compound	symmetry	case	functional	remark	result	experimental value
L21 TaCo2Al(1 1 0)	-	8.3 Å thick	r2SCAN	-	surface energy per unit area 2.78 J/m²	-
orthorhombic ditantalum pentoxide	Pmmn, no. 59	indium on the tantalum site (In_Ta), dopant: In, 25%	r2SCAN0	doubtful: the moment doesn't fit the electron count, so bands are partly filled on this k-mesh	theoretical largest spacing between adjacent energy levels near the Fermi level 2.332 eV; theoretical energy gap between occupied and unoccupied states 0.000 eV; total spin magnetic moment of the cell 1.375 μB; largest local spin magnetic moment μ_spin 0.772 μB	undoped Ta2O5 (phase not stated): band gap = 4.2 eV (300 K)
tetragonal Sr2La6LiMg3	I4mm, no. 107	-	r2SCAN	-	mass density 4.145 g cm⁻³; mean distance to the closest neighbouring atom 3.507 angstrom; unit cell dimension a 5.656 angstrom; c-axis lattice parameter 27.26 angstrom; average bond length from Mg to its 13 closest atoms 3.626 angstrom; average bond length from Li to its 13 closest atoms 3.628 angstrom	-
tetragonal TiCo2Pt	P42/mmc, no. 131	neutral platinum on the titanium site (Pt_Ti), 32-atom host supercell, chemical potentials taken from the elemental phases	r2SCAN	doubtful	E_f 2.00 eV	-
tetragonal Sr2Zn3As2O2(1 0 0)	I4/mmm, no. 139	4.1 Å thick	PBEsol	-	electron affinity χ 2.77 eV	-
orthorhombic AuSnSb	Pbca, no. 61	-	r2SCAN	-	density of states within about 0.4 eV of the Fermi energy 0.258 states/eV per atom	-
Ge3Te4	R-3m	-	r2SCAN+rVV10	-	formation energy from the elements -0.03 eV atom⁻¹	-
D019 WCo3	P63/mmc, no. 194	zinc on the tungsten site (Zn_W), dopant: Zn, 16.7%	PBEsol	-	unit cell dimension a 5.029 angstrom; c-axis lattice parameter 4.044 angstrom; avg. dopant–NN distance (12 neighbors) 2.523 angstrom; volume change per atom -0.684 %	-
hexagonal PtCuZn3Sn2	P63/mmc, no. 194	lead on the tin site (Pb_Sn), 1 out of 12	LDA	-	density of states within about 0.4 eV of the Fermi energy 0.265 states/eV per atom	-
triclinic In7GaSe4S4	P1, no. 1	neutral indium vacancy defect (Vac_In) (site 2 of 7), 32-atom host supercell, chemical potentials taken from the elemental phases	OFR2	doubtful: it includes the strain energy of another functional's geometry	E_f 2.62 eV	-
tetragonal BaZn2AlGe	I4mm, no. 107	neutral zinc vacancy defect (Vac_Zn), 25-site supercell	HSE06	-	density of states within about 0.4 eV of the Fermi energy 0.282 states/eV per atom	-
triclinic CuNbO3	P-1, no. 2	-	SCAN+rVV10	-	theoretical largest spacing between adjacent energy levels near the Fermi level 1.325 eV; theoretical energy gap between occupied and unoccupied states 1.325 eV	CuNbO3 (C2/m): band gap = 1.89 eV (powder, diffuse reflectance)
NbRu2Al	Fm-3m	Bi substituting for Al, 1 in 8	HSE06	-	substitutional energy 4.57 eV	-
rhombohedral NbWS4	R3m, no. 160	selenium on the sulfur site (Se_S) (site 3 of 8), 1 out of 24	HSE06+D3(BJ)	-	substitutional energy 0.55 eV	-
Pd2Au2Bi	-	(100) film, about 14 Å thick (on the ordered crystal's own axes), with Cu for the outermost Au	HSE06	-	theoretical band gap Eg 0.00 eV	-
Ca2YZn3	-	(110) thin film, around 8 angstroms thick, outermost calcium swapped out for barium	r2SCAN	-	work function φ 2.66 eV	-
Mn6Cu5AuGa6	C2/m	close pair	MACE-MPA-0 (machine-learned potential)	-	pair association energy (negative favors association) -0.074 eV	-
orthorhombic ordered Si1.5Ge0.5C(1 0 0)	Pmn21, no. 31	7.8 Å thick	PBEsol	-	surface energy per unit area 1.80 J/m²	-
trigonal Hf4SeSTe6	P3m1, no. 156	-	MACE-MPA-0+D3(BJ) (machine-learned potential)	-	average volume per atom 27.8 Å³ per atom	-
monoclinic YAgS2	C2/m, no. 12	-	r2SCAN	-	conduction-band effective mass 0.81 mₑ	-
orthorhombic barium hexafluorohafnate	Cmme, no. 67	-	SCAN+rVV10	doubtful: it includes the strain energy of another functional's geometry	formation energy from the elements -4.25 eV atom⁻¹	-
orthorhombic CdHg2Se2Te(1 1 0)	Cmc21, no. 36	6.6 Å thick	r2SCAN+D3(BJ)-ATM	doubtful: it includes the strain energy of another functional's geometry	surface energy per unit area 0.29 J/m²	-
SrPd2Ga	P63/mmc	-	PBEsol	-	average volume per atom 21.2 Å³ per atom	-
triclinic TlBi2Cl7	P-1, no. 2	-	HSE06	-	unit cell dimension a 7.353 angstrom; b-axis length 8.850 angstrom; c-axis lattice parameter 11.00 angstrom	-
CaMg2Zn9	C2/m	Hg substituting for Zn (site 2 of 3), 1 in 27	GAM	doubtful: it includes the strain energy of another functional's geometry	substitutional energy 0.73 eV	-
monoclinic MnReFe4Al6	C2/m, no. 12	-	PET-OMat-S (machine-learned potential)	-	bulk modulus K 162 GPa	-
Fe13Ge3	Pm-3m	Al substituting for Fe (site 2 of 4), 1 in 26	PBEsol	-	density of states within about 0.4 eV of the Fermi energy 0.904 states/eV per atom; spin polarisation of the electronic states near the Fermi level -4.34 %; total spin magnetic moment of the cell 46.21 μB; largest local spin magnetic moment μ_spin 2.506 μB	-
orthorhombic MgHg2Te3(1 0 0)	Cmc21, no. 36	6.9 Å thick	r2SCAN+SOC	doubtful: it includes the strain energy of another functional's geometry	surface energy per unit area 0.13 J/m²	-
hexagonal TbCuSi	P63/mmc, no. 194	-	optPBE-vdW	-	density of states within about 0.4 eV of the Fermi energy 1.830 states/eV per atom; spin polarisation of the electronic states near the Fermi level -77.77 %; largest local spin magnetic moment μ_spin 5.735 μB	ordered moment = 8.7 μB (Ni2In type, for Tb)
tetragonal ordered Ta0.2Nb0.8Mo	P4/mmm, no. 123	neutral niobium on the tantalum site (Nb_Ta), 40-site supercell	PBEsol	-	density of states within about 0.4 eV of the Fermi energy 0.700 states/eV per atom	-
orthorhombic magnesium aluminium oxide	Cmcm, no. 63	cobalt on the magnesium site (Co_Mg), 1 out of 6	LDA	doubtful	theoretical largest spacing between adjacent energy levels near the Fermi level 1.390 eV	-
monoclinic Fe3CoPt2Ni6	Pm, no. 6	-	r2SCAN	-	average bond length from Pt to its 12 closest atoms 2.573 angstrom; average bond length from Co to its 12 closest atoms 2.524 angstrom	-